First-principles data

Within MS-B86bl, tantalum tetrachloride (C2/m) is found to have a calculated bandgap energy of 1.2 eV. Ba2ZnTeO6 (R-3m) was studied in HSE06 hybrid DFT, where its calculated bandgap energy equals 4.0 eV. As measured, Ba2ZnTeO6 (R-3m) has a band gap of 3.52 eV (12-layer polytype, powder, UV-visible absorption). Within r2SCAN meta-GGA, Ta2Nb2Ni5 (Immm) (on the lattice of Ta2Nb2Ir5) is found to have an electronic density of states near the Fermi level (within about 0.2 eV) of 1.084 states/eV per atom, a VRH shear modulus G of 34.65 GPa, an aggregate Young's modulus Y (VRH) of 92.11 GPa, a Poisson's ratio (Voigt–Reuss–Hill average) of 0.329, a speed of sound (longitudinal, polycrystalline) of 3.724 km/s and a transverse wave speed cT in a polycrystalline solid of 1.880 km/s. Within r2SCAN meta-GGA, Nb2Co3Cu (R-3m) (+1% biaxial strain in the (10-10) plane) is found to have an electronic density of states near the Fermi level (within about 0.2 eV) of 1.268 states/eV per atom, a total energy per atom referenced to zero strain of 3.413 meV atom⁻¹ and a mean in-plane stress σ∥ (positive = tensile) of 4.261 GPa. CrZn (P4/nmm) (on the lattice of CrAl) was studied in MACE-MPA-0 (machine-learned potential), where its elastic stiffness coefficient c44 equals 64.33 GPa, its Poisson's ratio (Voigt–Reuss–Hill average) equals 0.230, its speed of sound (longitudinal, polycrystalline) equals 4.356 km/s, its transverse wave speed cT in a polycrystalline solid equals 2.579 km/s and its Debye temperature (elastic) equals 359.7 K. Within DFT (PBEsol), CaSnCd2O4 (Pm) is found to have a density of 5.590 g/cm3 and a mean nearest-neighbour distance of 2.152 angstrom. In5Ga3Se7S (P3m1) (+1.6% biaxial strain in the (0001) plane) was studied in rev-vdW-DF2, where its total energy per atom referenced to zero strain equals 3.372 meV atom⁻¹ and its mean in-plane stress σ∥ (positive = tensile) equals 1.227 GPa. Within DFT (PBEsol), Ti2NbWC3 (Cm) (-1.2% biaxial strain in the (001) plane) is found to have an average volume per atom of 11 Å³/atom.